- monoclinic Ga$_2$AlAs$_3$ (No. 8): PET-OMat-S (machine-learned potential) bulk elastic modulus 62 GPa
- tetragonal TiWRuAg (No. 99): DFT (PBE) lowest Γ-point phonon frequency excluding acoustic modes (imaginary reported as negative) 108.7 cm⁻¹
- spinel CdCr2S4 (Fd-3m), spins alternating (001) planes: DFT-LDA computed lowest direct band-gap energy E$_{dir}$ 0.616 eV
- Cu4CoPtNi2 (P4mm): PET-OMat-S (machine-learned potential) bulk elastic modulus 175 GPa
- Sc2AlGaO6 (Cm), +1.2% biaxial strain in the (010) plane: DFT (PBE) lattice parameter a 12.10 Å, unit-cell parameter b 3.071 Å, c 6.485 Å, crystallographic density D$_x$ 4.070 g/cm3, mean nearest-neighbour distance 1.950 Å, distance from gallium to the closest atom in its first coordination shell 1.867 Å
- Ga4Te2SeS (P3m1): PBE+D3(BJ) mean atomic volume 26 Å³/atom
- Ba3Ti2PbO9 (Amm2): mBJ hole effective mass (harmonic mean over directions) 1.971 m_0
- wurtzite indium nitride, +0.75% uniaxial strain parallel to [1$\bar{1}$00]: GFN1-xTB (tight binding) (remark: without LO-TO splitting) highest Γ-point phonon frequency 431 cm⁻¹; vs observed: InN (F-43m): highest zone-centre phonon 457 cm⁻¹ (film, Raman scattering)
- PtNi3 (R-3m): WC density of states within about 0.2 eV of the Fermi energy 1.566 states/eV per atom, ⟨v$_F$⟩ 2.734 10⁵ m/s, electron spin polarization in an energy window around E$_F$ -77.15 %, maximum local spin moment 0.763 μB
- Pb2CaTa3O9 (P4/mmm): MACE-MPA-0 (machine-learned potential) bulk elastic modulus 180 GPa
- monoclinic ordered In$_{0.5}$Ga$_{0.25}$Al$_{0.25}$P (No. 8), (001) biaxial strain, ε$_∥$ = -3%, ε$_⊥$ = 0: r2SCAN meta-GGA static dielectric constant ε$_0$ 11
- trigonal ordered CdSe$_{0.5}$Te$_{0.5}$ (No. 156), under biaxial strain of +1.6% in the (0001) plane: LAK computed E$_g$ 1.0 eV
- tetragonal ordered HgS$_{0.5}$Se$_{0.5}$ (No. 115): r2SCAN+D3(BJ)-ATM computed E$_g$ 0.0 eV
- orthorhombic Cr$_3$TlB$_4$ (No. 47): DFT (PBE) computed E$_g$ 0.0 eV
- trigonal LaNdO$_3$ (No. 156), under biaxial strain of -1% in the (0001) plane: SevenNet-0+D3(BJ) (machine-learned potential) mean atomic volume 16 Å³/atom
- hexagonal Co$_3$Au$_3$Sn$_2$ (No. 187), (0001) biaxial strain, ε$_∥$ = +3%, ε$_⊥$ = 0: DFT (PBEsol) mean nearest-neighbour distance 2.718 Å, distance from tin to the closest atom in its first coordination shell 2.645 Å, maximum distance from Sn to its first-shell neighbors 2.989 Å
- TaNb7P8 (P2/m): DFT (PBEsol) ⟨d$_{NN}$⟩ (P site, 6-fold coordination) 2.521 Å
- InAlPSb (P3m1), on the lattice of InAlAsSb: MS2 computed lowest direct band-gap energy E$_{dir}$ 0.302 eV
- hexagonal VWN$_2$ (No. 187): DFT-LDA (remark: doubtful: it includes the strain energy of another functional's geometry) formation energy -1.1 eV/atom
- tetragonal rubidium tetrabromopalladate (Rb$_2$PdBr$_4$) (No. 123): DFT (PBEsol) elastic stiffness coefficient c$_{33}$ 18.91 GPa, elastic stiffness coefficient c$_{44}$ 6.91 GPa, Poisson's ratio (Voigt–Reuss–Hill average) 0.250, isotropic aggregate V$_P$ 2.242 km/s, polycrystalline transverse sound velocity 1.294 km/s, Debye temperature from elastic constants 129.1 K
- GeSi7 (P-43m): DFT-LDA lowest Γ-point phonon frequency excluding acoustic modes (imaginary reported as negative) 111.4 cm⁻¹
- tetragonal Sr$_2$ScTaO$_6$ (No. 123): r2SCAN meta-GGA mean atomic volume 13 Å³/atom
- AuScZn2 (Fm-3m): DFT (PBE) density of states within about 0.2 eV of the Fermi energy 0.328 states/eV per atom, ⟨v$_F$⟩ 6.461 10⁵ m/s, polycrystalline shear modulus in the Voigt-Reuss-Hill approximation 36.93 GPa, VRH Young's modulus 98.70 GPa, elastic stiffness coefficient c$_{11}$ 119.3 GPa, elastic stiffness coefficient c$_{12}$ 90.98 GPa
- TlGaPAs (Pmm2), -1% uniaxial strain along [001]: PET-MAD-S 1.6 (machine-learned potential) energy relative to the unstrained structure 0.465 meV/atom, uniaxial stress (tension positive) -0.584 GPa